Hf2Ti2Cr3N7 (R3m), at 6 GPa | TM | net magnetic moment 0.4 μB per atom
V₂MoSe₆ (P6̄m2) | SOGGA | net magnetic moment 0.2 μB per atom
W₂Ru₇Co (P3m1) | BLYP | net magnetic moment 0.0 μB per atom
Ca2OsBiO6 (R-3) | HSE12 | net magnetic moment 0.3 μB per atom
Bi2RuFeO6 (P4/mmm) | HSE12s | net magnetic moment 0.6 μB per atom
MnCu₂ (Cmcm) | mBEEF | net magnetic moment 1.3 μB per atom
LuNi5 (P6/mmm), +3% uniaxial strain along [0001], other dimensions held | DFT-HSE06 (remark: doubtful: the run may have ended in a false, metastable or unconverged electronic or spin state) | net magnetic moment 0.4 μB per atom
CsGdO2 (P63/mmc), +1.5% biaxial strain in the (0001) plane | DFT-HSE06 | net magnetic moment 1.8 μB per atom
ZrTa₂Fe₃ (P4/mmm), alternating spin-up and spin-down (110) planes | TM | net magnetic moment 0.0 μB per atom
NpN (P6₃/mmc) | DFT-r2SCAN | net magnetic moment 2.0 μB per atom [experiment: NpN (NaCl type, Fm-3m): saturation moment per atom = 0.7 μB]
TiScBr₆ (R3̄), cell parameters taken from TiGaBr₆ | DFT-PBEsol | net magnetic moment 0.1 μB per atom
MnAu₂Sn (Fm3̄m) | optB86b-vdW+SOC | net magnetic moment 1.0 μB per atom
MnB (Cmcm) | DFT-r2SCAN | net magnetic moment 1.0 μB per atom [experiment: saturation moment per atom = 0.77 μB (10 K, vibrating-sample magnetometry)]
RhCo₇ (P6̄m2) | DFT-r2SCAN | net magnetic moment 1.7 μB per atom
C₁₆H₂₈CuN₂O₂ (C2/c) | MS-PBEl | net magnetic moment 0.0 μB per atom
Ruddlesden-Popper Sr₂FeO₄, ↑↓↑↓ spin order | LDA+U | net magnetic moment 0.0 μB per atom
BaNi₄O₇ (P6₃/m), cell parameters taken from BaFe₄O₇ | DFT-PBEsol | net magnetic moment 0.3 μB per atom
FeCoSi (Pnma), +2.4% (010) biaxial strain, out-of-plane dimension fixed | DFT-r2SCAN | net magnetic moment 1.0 μB per atom
Ag₂CoGeSe₄ (Pmn2₁), ↑↓↑↓ spin order | DFT-HSE06 | net magnetic moment 0.0 μB per atom
TaFeNi₂ (P4/mmm) | OFR2 | net magnetic moment 0.2 μB per atom
Co₃NiAl₂ (Cm) | DFT-PBEsol | net magnetic moment 0.4 μB per atom
Fe₃Ni (Immm), at a pressure of 2 GPa | optB88-vdW | net magnetic moment 2.0 μB per atom
ZrW₂CrC₄ (R3m) | MVS | net magnetic moment 0.2 μB per atom
NdNi4Sn (Cmmm) | DFT-PBEsol | net magnetic moment 0.5 μB per atom